First-principles data

compound, symmetry, functional, result, expt.
zinc blende indium antimonide, -, "BEEF-vdW, with its ensemble's spread", energy of formation -0.12 eV per atom, formation enthalpy -30.5 kJ/mol (298.15 K)
defect chalcopyrite zinc thiogallate, -, HSE06+D3, lattice constant a 5.246 Å; lattice constant c 10.263 Å, "a = 5.274, c = 10.44 Å (defect chalcopyrite, 298 K, structure uncertain)"
CsAg5Te3, "P42/mnm, tetragonal", revPBE+D3, volume 25.9 Å³ per atom, volume 27.51 Å³/atom (diffraction)
orthorhombic lithium borohydride, -, r2SCAN meta-GGA, cohesive energy 3.22 eV per atom, -
chalcostibite CuSbS2, Pnma, OFR2, energy of formation -0.28 eV per atom, "formation enthalpy -126.9 kJ/mol, or -0.3288 eV/atom (powder, 298 K, EMF with a Cu+ solid electrolyte)"
lithium metagermanate, "Cmc21, orthorhombic", PBE+D3, isotropic shear modulus 42.4 GPa; isotropic Young's modulus 107 GPa; isotropic Poisson's ratio 0.262; elastic constant C11 133 GPa; elastic constant C12 48.8 GPa; elastic constant C13 48.9 GPa, -
orpiment (arsenic trisulfide), -, r²SCAN+D3, energy of formation -0.17 eV per atom, "formation enthalpy -92 kJ/mol (with the value derived for the crystal, at 298 K, by fluorine combustion calorimetry)"
ZrSeS, "P3m1, trigonal", rVV10, energy of formation -1.46 eV per atom, -